DFT results

Task: estimate the rSCAN result for Zr₂CSn MAX phase (P6₃/mmc).
Answer: electronic DOS in a window of about ±0.4 eV centered on the Fermi energy 0.368 states/eV per atom

Q: What does RPBE give for a (11-20) slab of hexagonal TaNbC₂ (P-6m2) (film thickness 7.6 Å)?
A: The electronic DOS in a window of about ±0.2 eV centered on the Fermi energy is 0.373 states/eV per atom.

Task: estimate the PBE result for a (110) surface slab of AlAs (aluminum arsenide) (~10 Å thick, outermost As replaced by P).
Answer: ionization potential 5.41 eV

Task: estimate the PET-MAD-S 1.6 (machine-learned potential) result for a neutral P vacancy (site 3 of 5) in monoclinic In₃Ga₄P₅As₂ (Cm) (28-atom cell, chemical potentials of the pure elements).
Answer: ΔEf 2.56 eV

Task: estimate the revPBE result for orthorhombic AlGa₂PAs₂ (Imm2) (remark: doubtful: it includes the strain energy of another functional's geometry).
Answer: heat of formation -0.43 eV atom⁻¹

Q: What does PBEsol give for a (110) slab of tetragonal SrCaPBr (P4/mmm) (film thickness 6.1 Å)?
A: The electron affinity (EA) is 2.67 eV.

Task: estimate the PBE+D3(BJ) result for trigonal Ga₂TeSe (P3m1).
Answer: volume 27.1 A^3/atom

Q: What does r²SCAN+rVV10 give for a Nb-for-W substitution (site 1 of 2) in trigonal W₂Mo₂S₅Se₃ (P3m1) (1 in every 6 substituted) (remark: doubtful)?
A: The M_tot per cell is 0.249 μB and the largest local spin magnetic moment μ_spin is 0.063 μB.

Q: What does LDA give for a (010) slab of orthorhombic HfSiO₄ (hafnium silicate) (Cmmm) (film thickness 9.8 Å)?
A: The electron affinity (EA) is 6.24 eV.

Q: What does r²SCAN+D3(BJ) give for BiSbSe2Te (R3m)?
A: The calculated VBM–CBM gap is 0.79 eV.
When BiSbSe2Te (alloy, R-3m) is measured, the band gap is 0.16 eV (300 K, onset of infrared transmittance).

Q: What does HSE06@PBE give for a (110) film of LiAlF4 (about 9 Å thick, with Cl for the outermost F)?
A: The calculated minimum vertical band gap is 6.788 eV.

Q: What does PBE give for a (10-10) slab of 2H-GaCuO₂ (film thickness 7.9 Å)?
A: The avg. NN distance rNN is 1.890 Å, the slab thickness between the outermost nuclei is 6.934 Å and the shortest nearest-neighbor distance is 1.855 Å.